Computed values

tetragonal In6AlBN8 [P-42m]
functional: MACE-MPA-0 (machine-learned potential)
lowest optical-branch frequency at the BZ center (negative for an imaginary mode): 89.99 cm⁻¹

orthorhombic VNbO4 [Cmmm]
functional: r2SCAN+rVV10
calculated band gap: 0.00 eV

SnWS2Te2 [P3m1]
functional: rev-vdW-DF2
average volume per atom: 23.6 Å³/atom

trigonal Sn2HgSeTe2 [P-3m1], -1.5% biaxial strain in (0001), no Poisson relaxation
functional: revPBE
density of states N(E) averaged over approximately EF ± 0.2 eV: 0.396 states/eV per atom

monoclinic MgCd2Se3 [P21], uniaxial strain ∥ [010]: -1%
functional: PET-OMAD-S (machine-learned potential)
energy relative to the unstrained structure: 0.318 meV/atom
σ_uniaxial (tensile > 0): -0.363 GPa

SnSi3Ge4 [Cm], Cm order with 46% unlike pairs
functional: SCAN
remark: doubtful: it includes the strain energy of another functional's geometry
total energy minus that of the Cm configuration in which 42% of pairs are unlike: -7.223 meV/atom

ordered TiS1.5Se0.5, sheet
functional: r²SCAN
electron affinity (EA): 5.85 eV

tetragonal Cu2ZnSnO4 [P4mm]
functional: PBE+D3(BJ)
density of states N(E) averaged over approximately EF ± 0.2 eV: 0.304 states/eV per atom

cubic Li3Ag [Fm-3m]
functional: vdW-DF2
lowest optical-branch frequency at the BZ center (negative for an imaginary mode): 167.5 cm⁻¹

tetragonal bismuth oxyselenide [I4/mmm]
functional: r2SCAN+rVV10
E_form: -1.16 eV atom⁻¹
measured: formation enthalpy = -437.7 kJ/mol (298 K, temperature dependence of measured decomposition pressure)

AlB3N4 [Imm2], at 3 GPa
functional: PBE+D4
CBM effective mass: 0.64 m0

B2 HfPt [Pm-3m]
functional: GGA-PBEsol
remark: doubtful
G_Hill: 33.13 GPa
modulus of elasticity (Hill average): 94.16 GPa
C12: 186.6 GPa
Hill-averaged Poisson ratio: 0.421
polycrystalline longitudinal sound velocity: 3.725 km/s
isotropic aggregate VS: 1.377 km/s

tetragonal ordered Cd0.2Zn0.8Se [I-4m2]
functional: GGA-PBE
a-axis length: 4.112 Å
length of lattice vector c: 29.29 Å
ρ_calc: 5.157 g/cm3
mean NN distance: 2.508 Å
min. Cd–1NN distance: 2.659 Å
longest Cd bond length in the first coordination shell: 2.659 Å

β-molybdenum disilicide
functional: GGA-PBEsol
lowest optical-branch frequency at the BZ center (negative for an imaginary mode): 192.8 cm⁻¹

cubic barium titanate, uniaxial strain ∥ [110]: +1%
functional: GGA-PBEsol
remark: doubtful
reciprocal of the direction-averaged inverse hole effective mass: 1.131 m0

WTeSe, sheet
functional: SCAN
remark: doubtful
electron affinity (EA): 3.27 eV